DFT results

According to GFN1-xTB (tight binding), orthorhombic SiC in Iba2 has an energy of mixing from Si and C in the Ia-3 structure of 186.3 meV/atom.

According to GGA-PBEsol, tetragonal InGaAl₂N₄(100) in I4̄ (11.4 Å thick film) has an electron affinity of 4.43 eV.

According to MACE-MPA-0 (machine-learned potential), hexagonal PbSnSb₂(112̄0) in P6̄m2 (7.7 Å thick film) has a surface energy of 0.22 J/m2.

In experiments on bulk TaNO (P21/c), the smallest direct gap is 2.67 eV (powder, optical). At the PBE0@PBE level, β-TaNO(001) in P2₁/c (5.2 Å thick film) shows a theoretical smallest direct gap of 3.798 eV.

At the GGA-PBE level, orthorhombic Nb₃MoN₄ in Pmm2 shows a density of states within about 0.4 eV of the Fermi level of 0.247 states/eV per atom.

At the MACE-MPA-0 (machine-learned potential) level, LaScNb2O8 in I-4 shows a highest zone-centre vibration of the computed cell of 765.2 cm⁻¹ and an energy of mixing from LaNbO4 and ScNbO4 in the I41/a structure of 51.14 meV/atom.

According to r2SCAN+D3(BJ), neutral antisite antimony on the selenium sublattice (Sb_Se) (site 2 of 4) in trigonal Bi₃Sb₃Se₄S₂ in P3m1 (36-atom host supercell, chemical potentials taken from the elemental phases) has a defect formation energy of 1.18 eV.

In experiments on AlAs (F-43m), the electron affinity is 3.5 eV (approximate value). According to LDA, cubic AlAs(001) in Pa3̄ (7.0 Å thick film) has an electron affinity of 4.12 eV.

At the GGA-PBE level, orthorhombic CaSnO₃(001) (8.4 Å thick film) shows a mean distance to the nearest neighbour of 2.118 Å, a distance between the film's outermost nuclei of 7.380 Å and a shortest distance between two atoms of 1.977 Å.

According to r2SCAN+rVV10, Sn2GeSi in Cm (remark: doubtful: it includes the strain energy of another functional's geometry) has an energy of formation of 0.28 eV/atom.

According to PBE+D3(BJ), hexagonal NbWS₂Se₂ in P6̄m2 has an energy of formation of -0.85 eV/atom.

As measured, TiSi2 (Fddd) has a work function of 4.53 eV (photoemission in ultrahigh vacuum). According to r²SCAN, C54-TiSi₂(001) (12.7 Å thick film) has a work function of 3.56 eV.